DFT results

- Al2GeTe (space group I-42d): MS-PBEl hole conductivity effective mass (directional harmonic mean) 0.237 m₀
- (10-10) LaRh2 surface (space group #194), 4.6 Å thick layer: r2SCAN+SOC workfunction 2.61 eV
- AlGa2N3 (space group #6), neutral gallium vacancy defect (site 1 of 4), supercell of 48 atoms: LDA computed largest spacing between adjacent energy levels near the Fermi level 1.739 eV, computed highest occupied to lowest unoccupied eigenvalue gap 0.371 eV; vs experiment: AlGa2N3 (alloy, P63mc): band gap 4.09 eV (film, photoluminescence peak)
- BiF6In (space group #148): PET-MAD-S 1.6 (machine-learned potential) (remark: doubtful: it relaxed to a cell whose proportions differ from the given one's by over 8%) cell volume per atom 16.3 A^3/atom
- Cd5OS4 (space group #119): optPBE-vdW hole conductivity effective mass (directional harmonic mean) 0.266 m₀
- Ga4AlN2P3 (space group R3m): PBEsol (remark: without LO-TO splitting) highest Γ-point phonon frequency 677 1/cm
- Ti6CoGa2 (space group P-62m), Mn substituting for Ti (14-fold site), 5.56% Mn: r²SCAN lattice parameter a 7.285 Å, c 3.081 Å, average nearest-neighbor distance at the 2-coordinate dopant site 2.478 Å, change in cell volume per atom -0.654 %
- Sn2WMo2S10 (space group P1), neutral S-on-Mo antisite, 30-atom cell, from the pure elements: r2SCAN+rVV10 energy of formation 5.05 eV
- AtK2LaO6 (space group #225), iodine-for-astatine substitution, on 1 of 4 sublattice sites: HSE12 computed highest occupied to lowest unoccupied eigenvalue gap 2.817 eV
- CdSnO3 (space group Pnma), V substituting for Sn, 1 in 8: HSE06 (remark: doubtful) computed largest spacing between adjacent energy levels near the Fermi level 2.158 eV; vs experiment: undoped CdSnO3 (Pnma): optical gap 3.0 eV (at an unstated temperature)
- Mo3N6NbTi2 (space group #146), carbon-for-nitrogen substitution (site 1 of 2), on 1 of 24 sublattice sites: PBEsol density of electronic states g(E) within roughly 0.4 eV on either side of the Fermi level 0.331 states/eV per atom
- (010) O4Sr2Zr surface (space group #55), 15.3 Å thick layer: r²SCAN specific surface energy 1.26 J m-2
- (100) BaIrP2Rh surface (space group #119), 5.9 Å thick layer: HISS (remark: doubtful: it includes the strain energy of another functional's geometry) specific surface energy 1.14 J m-2
- BaNb2O6 (space group #55): PBEsol me* 0.93 m₀
- Fe6Co5Ni (space group P-3m1), (10-10) surface, 10.3 Å film: PBEsol density of electronic states g(E) within roughly 0.2 eV on either side of the Fermi level 0.884 states/eV per atom, electron spin polarization in an energy window around EF -60.34 %
- AlGaS2Se2Zn (space group #16): MS1 ΔEf -0.83 eV per atom